Cd2GaPN4 (Pmn21) was studied in WC, where its calculated minimum direct band gap equals 0.742 eV.

Li2AlGaI8 (C2) (+1.5% uniaxial strain along [001], other dimensions held) was studied in LAK, where its calculated minimum direct band gap equals 3.346 eV.

Within r2SCAN, Ca2Ta2O7 (P-1) is found to have a calculated minimum direct band gap of 4.889 eV.

RbZn4P3 (R-3m) (on the lattice of KZn4P3) was studied in TASK, where its calculated minimum direct band gap equals 1.278 eV.

Within HSE06, rock-salt NaBr (under +2.25% shear between [110] and [001]) is found to have a calculated minimum direct band gap of 5.293 eV, an elastic strain energy of 0.436 meV per atom and a τ_shear of 0.231 GPa. Experiment gives unstrained NaBr (Fm-3m) a band gap of 7.1 eV.

Sc₂InAlN₄ (R3m, rhombohedral) was studied in GW (G0W0@r²SCAN), where its calculated minimum direct band gap equals 2.818 eV.

LiInS₂ (I4/mcm, tetragonal) was studied in HSE06, where its calculated minimum direct band gap equals 2.954 eV and its reciprocal of the direction-averaged inverse hole effective mass equals 0.694 m0. Experimentally, LiInS2 (Pna21) has a band gap of 3.59 eV (298 K).

Cd₃Se₂Te (P3m1, trigonal) (+3% equibiaxial strain in (0001)) was studied in HSE06, where its calculated minimum direct band gap equals 1.047 eV, its elastic strain energy equals 13.19 meV per atom and its average of the two in-plane principal stresses (tension taken as positive) equals 2.201 GPa.